Q: What does PBEsol give for orthorhombic MnFe2PdB2 (space group Cmm2, no. 35)?
A: The near-Fermi-level density of states (DOS, window half-width ≈ 0.4 eV) is 0.783 states/eV per atom, the spin polarization P close to the Fermi level is -3.05 % and the maximum site-projected spin moment is 2.048 μB.

Q: What does HSE06@PBE give for MgZnHf2O6 (space group R3) (on the lattice of MgZnGe2O6)?
A: The calculated minimum direct band gap is 6.656 eV.

In the lab, MgZnO2 (alloy, P63mc) shows a band gap of 4.5 eV (film).
Q: What does HSE06@PBE give for rhombohedral MgZnO2 (space group R3m, no. 160) (+1.6% equibiaxial strain in (0001))?
A: The calculated minimum direct band gap is 3.406 eV.

Task: estimate the r²SCAN result for orthorhombic NbWCO (space group Pmma, no. 51).
Answer: crystal density 11.41 g/cm^3, average nearest-neighbour interatomic distance 2.114 Å, lattice constant a 5.636 Å, unit-cell edge length b 3.024 Å, lattice constant c 5.207 Å and average of the 6 shortest interatomic distances from the O site 2.312 Å

Experiment gives unstrained GaInO3 (β-Ga2O3 type, C2/m) a band gap of 3.3 eV (approximate).
Task: estimate the PBEsol result for rhombohedral GaInO3 (space group R32, no. 155) (uniaxially strained by -0.75% along [0001]).
Answer: calculated minimum direct band gap 1.812 eV

Q: What does MEAM (force field) give for CoFe3 (space group P4/mmm)?
A: The V/N is 12 Å³/atom.

Task: estimate the PET-OMat-S (machine-learned potential) result for cubic Na3Hg (space group Fm-3m, no. 225) (at 6 GPa) (remark: without LO-TO splitting).
Answer: highest optical phonon frequency at Γ 189 cm^-1

Task: estimate the HSE06@PBE result for monoclinic SnSi5Ge6 (space group Pm, no. 6) (under uniaxial strain of +1.6% in the [100] direction, other dimensions fixed).
Answer: calculated minimum direct band gap 0.841 eV

Task: estimate the PET-OMat-S+D3(BJ) (machine-learned potential) result for Ga2SiTe (space group P3m1) (+1% biaxial strain in the (0001) plane).
Answer: lowest optical phonon frequency at Γ (imaginary shown as negative) 45.70 cm^-1

Q: What does PBE give for fluorite-type nickel disilicide (remark: without LO-TO splitting)?
A: The highest optical phonon frequency at Γ is 317 cm^-1.

Q: What does vdW-DF-C09 give for cubic strontium titanate?
A: The lowest optical phonon frequency at Γ (imaginary shown as negative) is -28.85 cm^-1.

Task: estimate the revPBE result for orthorhombic YHfC4 (space group Pmmm, no. 47) (+0.5% equibiaxial strain in (001)).
Answer: near-Fermi-level density of states (DOS, window half-width ≈ 0.2 eV) 0.203 states/eV per atom

Task: estimate the PBE result for low quartz (silica) (+1% equibiaxial strain in (0001)).
Answer: perpendicular strain ε⊥ along the (0001) normal -0.225 %

Task: estimate the HSE06@PBE result for InAl3N4 (space group Cm).
Answer: calculated minimum direct band gap 3.486 eV

Task: estimate the PBE result for tetragonal Pb3HfTi2O9 (space group P4mm, no. 99).
Answer: E_f -2.4 eV atom⁻¹

Q: What does PBE give for rhombohedral Cu5Ge2 (space group R-3m, no. 166) (-3.6% equibiaxial strain in (0001))?
A: The near-Fermi-level density of states (DOS, window half-width ≈ 0.2 eV) is 0.312 states/eV per atom, the strain energy Es is 26.48 meV/atom and the mean in-plane stress (negative in compression) is -8.202 GPa.

Task: estimate the optB88-vdW result for WSeTe (space group Cm) (+1.6% biaxial strain in the (001) plane).
Answer: direction-averaged hole mass mh (harmonic mean) 1.138 m0

Task: estimate the PBEsol result for trigonal Cd3HgTe4 (space group P3m1, no. 156).
Answer: V/N 34 Å³/atom

Q: What does SevenNet-0+D3(BJ) (machine-learned potential) give for tetragonal ZnSnO2 (space group I4mm, no. 107)?
A: The G_VRH is 16.44 GPa, the E_VRH is 46.33 GPa, the C11 is 105.2 GPa, the C12 is 103.6 GPa, the C13 is 49.11 GPa and the C33 is 151.9 GPa.

Task: estimate the MACE-MPA-0 (machine-learned potential) result for cubic V2MoRu (space group Fm-3m, no. 225) (at 4.5 GPa).
Answer: V/N 14 Å³/atom

Task: estimate the PBE result for tetragonal strontium magnesium tungstate (space group I4/m, no. 87).
Answer: relative permittivity εr (electronic contribution, averaged over directions) 4.341, zero-frequency electronic refractive index (directional average) 2.083, optical birefringence (extraordinary minus ordinary) 0.014 and lowest optical phonon frequency at Γ (imaginary shown as negative) -25.82 cm^-1

Q: What does r²SCAN give for Cs4BiTaCl12 (space group R-3m)?
A: The direction-averaged hole mass mh (harmonic mean) is 3.258 m0.

Task: estimate the revPBE result for cubic sodium orthoantimonate (space group I-43m, no. 217).
Answer: direction-averaged hole mass mh (harmonic mean) 2.279 m0

Task: estimate the PBEsol result for tetragonal CdZnO2 (space group P-4m2, no. 115) (uniaxially strained by -1.5% along [100]).
Answer: lowest optical phonon frequency at Γ (imaginary shown as negative) 90.58 cm^-1

Q: What does PBE give for cubic Mn3RhN (space group Pm-3m, no. 221) (at 6 GPa)?
A: The lowest optical phonon frequency at Γ (imaginary shown as negative) is -105.5 cm^-1.

Q: What does r²SCAN+D3(BJ) give for rhombohedral MgPbO3 (space group R-3, no. 148) (at 5 GPa)?
A: The calculated Eg is 1.7 eV.

Task: estimate the PBEsol result for Ti4CN3 (space group Pmmm).
Answer: bulk elastic modulus 293 GPa

Q: What does MACE-MPA-0 (machine-learned potential) give for trigonal In2AlAs2Sb (space group P3m1, no. 156) (-0.8% equibiaxial strain in (0001))?
A: The strain energy Es is 1.093 meV/atom and the mean in-plane stress (negative in compression) is -0.750 GPa.

Task: estimate the r²SCAN result for HfTa2C3 (space group P-3m1).
Answer: lattice constant a 3.196 Å, lattice constant c 7.818 Å, crystal density 13.84 g/cm^3 and average nearest-neighbour interatomic distance 2.250 Å

Task: estimate the PET-OMat-S (machine-learned potential) result for trigonal lithium aluminum disulfide (space group P3m1, no. 156).
Answer: G_VRH 20.94 GPa, E_VRH 53.69 GPa, C11 86.09 GPa, C12 36.63 GPa, C13 18.02 GPa and C33 62.48 GPa

Task: estimate the PBEsol result for Li4Fe3CoO8 (space group R-3m).
Answer: lattice constant a 5.767 Å, lattice constant c 14.40 Å, crystal density 4.591 g/cm^3, average nearest-neighbour interatomic distance 1.997 Å, shortest Co nearest-neighbour distance 1.935 Å and d_max from Co to its first coordination shell 1.935 Å

Q: What does LDA give for hexagonal Ba3BPO3 (space group P63/mmc, no. 194) (+2% equibiaxial strain in (0001), other strain components zero)?
A: The relative permittivity εr (electronic contribution, averaged over directions) is 5.288 and the zero-frequency electronic refractive index (directional average) is 2.300.